PBE gives the (11-20) surface plane of hexagonal CaCuP [P63/mmc, No. 194] (6.1 Å film) a γ_surf of 1.11 J m⁻².

r2SCAN gives the (001) surface plane of orthorhombic CaI2 (calcium diiodide) [Pnnm, No. 58] (9.1 Å film) an IP of 6.52 eV.

MACE-MPA-0 (machine-learned potential) gives the (11-20) surface plane of hexagonal TaSiC2 [P63mc, No. 186] (4.8 Å film) a γ_surf of 1.78 J m⁻².

PET-OMat-S+D3(BJ) (machine-learned potential) predicts that a neutral N interstitial in Ge5SiN8 [I-4] (28-atom cell, from the pure elements) has a defect formation energy of 3.79 eV.

PBEsol gives the (010) surface plane of B33 ZrNi [Cmcm, No. 63] (9.9 Å film) a near-Fermi-level density of states (DOS, window half-width ≈ 0.2 eV) of 0.906 states/eV per atom.

PBEsol gives rhombohedral ordered Hf0.6Ti0.4N [R-3m, No. 166] a near-Fermi-level density of states (DOS, window half-width ≈ 0.4 eV) of 0.360 states/eV per atom.

When TiO2 (rutile, P42/mnm) is measured, the mean surface energy is 2.2 J/m² (surface enthalpy). rigid-ion Morse (force field) predicts that the (010) surface plane of columbite titanium(IV) oxide (8.1 Å film) has a γ_surf of 1.44 J m⁻².

PW91 gives diamond-cubic germanium [Fd-3m, No. 227] (remark: doubtful) a near-Fermi-level density of states (DOS, window half-width ≈ 0.4 eV) of 0.041 states/eV per atom.

PBE0@PBE gives a neutral O vacancy (site 5 of 6) in CdZn5O6 [P3m1] (36-atom cell) a theoretical occupied-unoccupied gap of 1.329 eV.

PBEsol gives a neutral beryllium antisite on the zinc site in trigonal BeZnSe2 [P3m1, No. 156] (36-atom cell, from the pure elements) a defect formation energy of -0.37 eV.

Measurements on undoped CaF2 (Fm-3m) find a band gap of 12.0 eV (298 K). PBE gives a neutral fluorine self-interstitial in tetragonal CaF2 (calcium difluoride) [I4/mmm, No. 139] (under +1.5% of biaxial strain in the (001) plane, 24-atom cell) a theoretical largest spacing between adjacent energy levels near the Fermi level of 7.234 eV and a theoretical occupied-unoccupied gap of 0.000 eV.

PBE predicts that cubic NaBaGa3P4 [P-43m, No. 215] has a ΔEf of -0.12 eV atom⁻¹.

LDA predicts that S substituting for N (site 1 of 2) in TaNbN [P31m] (1 in 9) (remark: doubtful: it includes the strain energy of another functional's geometry) has a ΔE_sub of 3.21 eV.

PBEsol gives a neutral tantalum vacancy in monoclinic TaAs2 (tantalum diarsenide) [C2/m, No. 12] (36-atom cell, As-rich) a defect formation energy of 2.42 eV.

PBE predicts that an iron dopant on a nickel site in cubic NiCu3 [Fm-3m, No. 225] (1 in 8) has an a of 5.724 Å, an average distance from the dopant site to its 8 nearest neighbors of 2.490 Å and a relative change in mean atomic volume of 0.510 %.

PBEsol gives orthorhombic NbV2Si6 [C222, No. 21] a ΔEf of -0.59 eV atom⁻¹.

PBE predicts that the (100) surface plane of monoclinic ordered Hf0.5Zr0.5O2 [P21, No. 4] (15.1 Å film) (remark: doubtful: it includes the strain energy of another functional's geometry) has a γ_surf of 1.54 J m⁻².

MS2 gives a neutral C interstitial in R8 Si [R-3] (32-atom cell, from the pure elements) (remark: doubtful: it includes the strain energy of another functional's geometry) a defect formation energy of 2.75 eV.

PBE predicts that monoclinic Bi4PO4Cl [C2/m, No. 12] (remark: doubtful) has a hole effective mass (harmonic mean over directions) of 0.435 m₀.

LDA gives a neutral silicon self-interstitial in orthorhombic Mg6SiGe2 [Immm, No. 71] (36-atom cell, from the pure elements) a defect formation energy of 2.61 eV.

r2SCAN predicts that a sheet of AlBN2 has an electron affinity of 1.63 eV.

PBE predicts that SnSi2Ge3 [Imm2] (remark: doubtful: the gap is so narrow that the bands may be inverted) has a conduction-band effective mass of 0.12 m₀.

Measurements on bulk MgCu2O3 (Pmmn) find a band gap of 1.0 eV. PBE predicts that the (100) surface of MgCu2O3 [Pmmn] (4.1 Å film) (remark: doubtful: the gap is so narrow that the bands may be crossed or inverted) has a theoretical minimum direct band gap of 0.031 eV.

LDA gives LuGaAl2O6 [R3] a compression modulus of 212 GPa.

PBE0@PBE gives the (010) surface plane of orthorhombic Ga2AlAs3 [Imm2, No. 44] (18.3 Å film) an IP of 5.81 eV.

PBE predicts that a zinc dopant on an aluminum site in rhombohedral ordered Sc0.5Al0.5N [R-3m, No. 166] (1 in 8) has a ΔE_sub of 3.95 eV.

PET-OMat-S (machine-learned potential) gives hexagonal PbSi2 [P-6m2, No. 187] a cell volume per atom of 26.9 Å^3/atom.

PBE predicts that the (11-20) surface plane of wurtzite boron monophosphide [P63mc, No. 186] (8.0 Å film) has a γ_surf of 1.62 J m⁻².

PW91 gives the (11-20) surface of wurtzite MgSe [P63mc] (4.2 Å film) an electron affinity of 2.98 eV.

PBEsol+D3 predicts that the (100) surface of GeSiO4 [P-421m] (4.3 Å film) (remark: doubtful: it includes the strain energy of another functional's geometry) has a γ_surf of 1.39 J m⁻².

PBEsol gives monoclinic TiGe2O6 [C2/c, No. 15] a conduction-band effective mass of 1.56 m₀.

As measured, Al0.4Ga0.6Sb (alloy, F-43m) has a band gap of 1.16 eV (300 K, cast ingot, p-type 8.6e17 to 2.8e18 cm-3, optical). PBE+D3(BJ) predicts that Ga3Al2Sb5 [I-4m2] has a theoretical band gap Eg of 0.32 eV.